With r2SCANh, we obtain for orthorhombic Al₂SrS₄ (Fddd, No. 70) a theoretical E_g^dir of 4.83 eV, a bandgap calculated with spin–orbit coupling (SOC) of 4.78 eV, a D_calc of 2.73 g cm⁻³ and an E_hull (compound itself excluded from the hull) of -92 meV per atom.
Calculations on monoclinic Ba₂P₇Cl (P2₁/m, No. 11) with HSE yield a theoretical E_g^dir of 2.68 eV, a D_calc of 3.38 g cm⁻³ and an E_hull (compound itself excluded from the hull) of -2 meV per atom.
Calculations on trigonal Al₄Fe₂O₉ (P-3c1, No. 165) with HSE yield a theoretical E_g^dir of 3.97 eV.
Calculations on orthorhombic YAs₅O₁₄ (Pnma, No. 62) with HSE yield a theoretical E_g^dir of 4.92 eV.
With r2SCAN+U, we obtain for triclinic Ni₅Li₃O₁₀ (P-1, No. 2) a theoretical E_g^dir of 0.75 eV.
Calculations on Kurrol's salt (NaPO₃) (P2₁/c, No. 14) with HSE yield a theoretical E_g^dir of 7.06 eV.
Calculations on orthorhombic HgBa₂S₃ (Pnma, No. 62) with HSE yield a theoretical E_g^dir of 2.37 eV and a bandgap calculated with spin–orbit coupling (SOC) of 2.34 eV.
With HSE06+D3, we obtain for monoclinic CdHg₂Te₃ (Cc, No. 9) a theoretical E_g^dir of 0.59 eV, a bandgap calculated with spin–orbit coupling (SOC) of 0.28 eV, a D_calc of 7.42 g cm⁻³ and an E_hull (compound itself excluded from the hull) of 4 meV per atom.
Calculations on rhombohedral WLaN₃ (R3c, No. 161) with HSE yield a theoretical E_g^dir of 2.27 eV. In the lab, it shows a smallest direct gap of 2.2 eV (powder).
With HSE, we obtain for KLaTe2 (R-3m) a theoretical E_g^dir of 2.85 eV, a bandgap calculated with spin–orbit coupling (SOC) of 1.96 eV, a D_calc of 4.58 g cm⁻³ and an E_hull (compound itself excluded from the hull) of -97 meV per atom.
With HSE, we obtain for Cu2SnTeS2 (Cmc21) a theoretical E_g^dir of 0.73 eV.
Calculations on MgInAlS4 (P3m1) with HSE yield a theoretical E_g^dir of 2.50 eV.
Calculations on tetragonal Ag₂KAsO₄ (I-42m, No. 121) with HSE yield a theoretical E_g^dir of 2.78 eV.
With HSE, we obtain for orthorhombic AlNdCaO₄ (Cmcm, No. 63) (remark: 4f levels left out) a theoretical E_g^dir of 4.69 eV.
Calculations on MgZrO3 (R3c) with HSE yield a theoretical E_g^dir of 6.46 eV and a bandgap calculated with spin–orbit coupling (SOC) of 6.44 eV.
Calculations on HgCd3O4 (Pmn21) with HSE yield a theoretical E_g^dir of 0.60 eV.
Calculations on calcite (CaCO₃) with r²SCAN yield a theoretical E_g^dir of 5.91 eV.
Calculations on cubic ZrCa₆O₈ (Fm-3m, No. 225) with HSE yield a theoretical E_g^dir of 5.76 eV and a bandgap calculated with spin–orbit coupling (SOC) of 5.73 eV.
With r2SCANh, we obtain for monoclinic InAsTe₃ (P2₁/m, No. 11) a theoretical E_g^dir of 0.56 eV, a D_calc of 6.12 g cm⁻³ and an E_hull (compound itself excluded from the hull) of 51 meV per atom.
With HSE, we obtain for tetragonal GaSiO₃ (I4₁/a, No. 88) a theoretical E_g^dir of 4.66 eV and a bandgap calculated with spin–orbit coupling (SOC) of 4.61 eV.
With HSE, we obtain for tetragonal CdAg₂GeTe₄ (I-4, No. 82) a theoretical E_g^dir of 0.82 eV and a bandgap calculated with spin–orbit coupling (SOC) of 0.57 eV.
Calculations on tetragonal WSrO₄ with r2SCANh yield a theoretical E_g^dir of 5.90 eV, a bandgap calculated with spin–orbit coupling (SOC) of 5.86 eV, a D_calc of 6.36 g cm⁻³ and an E_hull (compound itself excluded from the hull) of -109 meV per atom. Experiment gives it a density of 6.354 g/cm³ (scheelite).
Calculations on Y3VO6 (Ibca) with HSE yield a theoretical E_g^dir of 2.92 eV and a bandgap calculated with spin–orbit coupling (SOC) of 2.92 eV.
Calculations on tetragonal VZrO₄ (I4₁/a, No. 88) with HSE yield a theoretical E_g^dir of 2.17 eV and a bandgap calculated with spin–orbit coupling (SOC) of 2.17 eV.
With HSE, we obtain for β-Rb₂C₂O₄ a theoretical E_g^dir of 4.69 eV and a bandgap calculated with spin–orbit coupling (SOC) of 4.69 eV.
Calculations on Li4Ge3SiO10 (P1) with r²SCAN yield a theoretical E_g^dir of 4.60 eV.
With HSE, we obtain for tetragonal Cd₄MgTe₅ (I-4, No. 82) a theoretical E_g^dir of 1.93 eV.
With HSE, we obtain for hexagonal K₂Si₄O₉ (P6₃/m, No. 176) a theoretical E_g^dir of 7.00 eV.
With HSE, we obtain for triclinic PbLi₃KO₄ (P-1, No. 2) a theoretical E_g^dir of 3.09 eV.
Calculations on orthorhombic SnAg₂Se₂S (Cmc2₁, No. 36) with HSE yield a theoretical E_g^dir of 0.88 eV.
With HSE, we obtain for orthorhombic SnRb₂O₂ (P2₁2₁2₁, No. 19) a theoretical E_g^dir of 3.08 eV and a bandgap calculated with spin–orbit coupling (SOC) of 3.07 eV.
Calculations on CaCo2O4 (Pmmn) with r2SCAN+U yield a theoretical E_g^dir of 2.78 eV.